DFT results

According to DFT (r2SCAN), NbVTa2 (Fm-3m) has a room-temperature resistivity of 22.5 uOhm cm. At the DFT-PBEsol level, Y$_{4}$RuAg$_{3}$ (P4/mmm) shows a room-temperature resistivity of 21.7 uOhm cm. According to DFT-PBEsol, Nb$_{4}$CN (C2/m) has a room-temperature resistivity of 19.9 uOhm cm. At the DFT-PBEsol level, LuAgSn (P63mc) shows a room-temperature resistivity of 22.6 uOhm cm. At the DFT-PBEsol level, Ti$_{2}$ZnSn (P4/mmm) (in the unit cell of Ti$_{2}$ZnAl) shows a room-temperature resistivity of 24.7 uOhm cm. According to DFT-PBEsol, D019 WIr$_{3}$ (P6$_{3}$/mmc) has a room-temperature resistivity of 16.3 uOhm cm. At the DFT-PBEsol level, Ti4C2GeCd (P-6m2) shows a room-temperature resistivity of 18.4 uOhm cm. At the DFT-PBEsol level, Au$_{2}$Cu (I4/mmm) shows a room-temperature resistivity of 3.0 uOhm cm. At the DFT (r2SCAN) level, Hf$_{2}$Ge (I4/mcm) (+4.5% uniaxial strain parallel to [100]) shows a room-temperature resistivity of 25.8 uOhm cm. Experiment gives unstrained Hf2Ge (I4/mcm) a resistivity of 40 μΩ cm (polycrystal, 293 K, four-probe). According to DFT-PBEsol, IrCoCu2Al4 (Cmm2) (remark: doubtful) has a room-temperature resistivity of 23.4 uOhm cm. According to DFT-PBEsol, MgRh$_{6}$Si$_{4}$ (P$\bar{6}$m2) has a room-temperature resistivity of 23.5 uOhm cm. According to DFT-PBEsol, Ti2VAu (Ama2) has a room-temperature resistivity of 43.4 uOhm cm. According to DFT (r2SCAN), SrCu$_{2}$Sn (R$\bar{3}$m) has a room-temperature resistivity of 19.5 uOhm cm. According to DFT-PBEsol, Ge$_{3}$C (R3m) (uniaxial ε_[11$\bar{2}$0] = -2.25%, ε$_{⊥}$ = 0) has a room-temperature resistivity of 53.6 uOhm cm. At the DFT (r2SCAN) level, Y$_{3}$Ir$_{2}$Zn (P4/mmm) (remark: doubtful: the k-mesh, or the interpolation on it, may be too coarse) shows a room-temperature resistivity of 15.8 uOhm cm. At the DFT-PBEsol level, Au$_{3}$AgCu$_{2}$ (P4/mmm) shows a room-temperature resistivity of 2.9 uOhm cm. According to DFT-PBEsol, CuNi4Zn5 (P4/mmm) has a room-temperature resistivity of 4.6 uOhm cm. According to DFT-PBEsol, MgNi$_{2}$Ga (P6$_{3}$/mmc) has a room-temperature resistivity of 10.0 uOhm cm. At the DFT (r2SCAN) level, SrAgGaN (P4/nmm) (in the unit cell of SrCuGaN) shows a room-temperature resistivity of 21.0 uOhm cm. At the DFT (r2SCAN) level, Hf4AgGa (I422) shows a room-temperature resistivity of 120.1 uOhm cm. At the DFT-PBEsol level, Pd$_{5}$SnAs (P4/mmm) shows a room-temperature resistivity of 18.8 uOhm cm. At the DFT (r2SCAN) level, Sr$_{3}$PdAl$_{3}$Ge$_{2}$ (P$\bar{6}$2m) (in the unit cell of Ca$_{3}$PdAl$_{3}$Ge$_{2}$) shows a room-temperature resistivity of 44.8 uOhm cm. At the DFT (r2SCAN) level, Ca$_{2}$ZnAl (Cmcm) shows a room-temperature resistivity of 33.9 uOhm cm. At the DFT-PBEsol level, Hf$_{2}$MoCu (P4/mmm) shows a room-temperature resistivity of 24.0 uOhm cm. According to DFT (r2SCAN), CoAuIn$_{3}$ (P3m1) has a room-temperature resistivity of 11.5 uOhm cm. According to DFT-PBEsol, V$_{3}$Pd$_{4}$ (P6/mmm) has a room-temperature resistivity of 28.7 uOhm cm. According to DFT (r2SCAN), Ca$_{2}$AlSi (Amm2) has a room-temperature resistivity of 34.9 uOhm cm. At the DFT (r2SCAN) level, BaAgAl2Si (Imm2) (on the lattice of BaMgAl2Si) shows a room-temperature resistivity of 31.7 uOhm cm. At the DFT (r2SCAN) level, V$_{4}$GePN$_{2}$ (P$\bar{6}$m2) shows a room-temperature resistivity of 45.1 uOhm cm. At the DFT-PBEsol level, Ir$_{2}$InSn (P4/mmm) shows a room-temperature resistivity of 10.6 uOhm cm. At the DFT (r2SCAN) level, NbWAl (Fmm2) shows a room-temperature resistivity of 31.2 uOhm cm. According to DFT-PBEsol, SrMg2Si2 (I4/mmm) (on the lattice of BaMg2Si2) has a room-temperature resistivity of 41.7 uOhm cm.